Formula & Space group & Case & experiment & Theory & Theoretical band gap Eg [eV] \\
\hline
scheelite-type calcium molybdate & I4₁/a & -1.5% biaxial (001) strain at constant perpendicular cell length & unstrained CaMoO4 (I41/a): band gap 3.87 eV (powder, optical band gap) & HSE06@PBE & 5.26 \\